compound  space group  system  functional  remark  result  expt.
InGa4As5  Imm2  -  PBE  doubtful  Debye temperature Θ_D from the average sound velocity 300.1 K  -
rock-salt sodium hydride  -  (110) face, film thickness 10.2 Å  PBEsol  -  CBM depth below vacuum 1.30 eV  -
SiCO4  C2221  (110) face, film thickness 4.4 Å  PBEsol  -  ionization potential (IP) 8.55 eV  -
MoSiC2  P3m1  Ga substituting for Si (site 3 of 3), 1 in 12  PBEsol  -  cell parameter a 3.114 Å; unit-cell parameter c 16.45 Å; average bond length at the dopant site (4 nearest neighbors) 2.021 Å; relative change in mean atomic volume 0.773 %  -
rock-salt tin monoselenide  -  -  PBEsol  -  V/N 26.2 Å³/atom  volume 27.27 Å³/atom (diffraction)
BeCu3O4  P3m1  N substituting for O (site 1 of 4), 25% N  r2SCAN  -  N(E) within ~0.4 eV of E_F 0.586 states/eV per atom  -
potassium tetrafluoroaurate (KAuF4)  I4/mcm  neutral F self-interstitial, 24-atom supercell  PBE  -  largest host-atom relaxation distance 0.561 Å  -
SnGeO4  Cmmm  (010) face, film thickness 6.6 Å  PBEsol  -  ionization potential (IP) 7.73 eV  -
TaW2  Fmmm  (001) surface, 13.6 Å film  PBEsol  doubtful: it includes the strain energy of another functional's geometry  specific surface energy 3.50 J/m^2  -
TiVSi4  F222  -  PW91  -  N(E) within ~0.4 eV of E_F 0.355 states/eV per atom  -
Ag3NbO4  C2/c  -  PW91  -  formation energy from the elements -1.23 eV atom⁻¹  -
Ga3AlN3P  Cm  -  r2SCAN  -  m_e* 0.19 mₑ  -
Sn2Pt2S7Se  P3m1  neutral S self-interstitial, 36-atom supercell, elemental reference states  PET-OMat-S+D3(BJ) (machine-learned potential)  -  formation energy E_f 1.02 eV  -
β-Ge3N4  P63/m  Bi substituting for Ge, 1 in 12  PET-OMat-S (machine-learned potential)  -  ΔE_sub 4.42 eV  -
Cs2AgAuI3Cl3  Fmm2  -  SCAN  doubtful: it includes the strain energy of another functional's geometry  formation energy from the elements -1.13 eV atom⁻¹  -
gallium telluride (GaTe)  R3m  atomically thin sheet, 3L  LDA  doubtful  CBM depth below vacuum 4.33 eV  -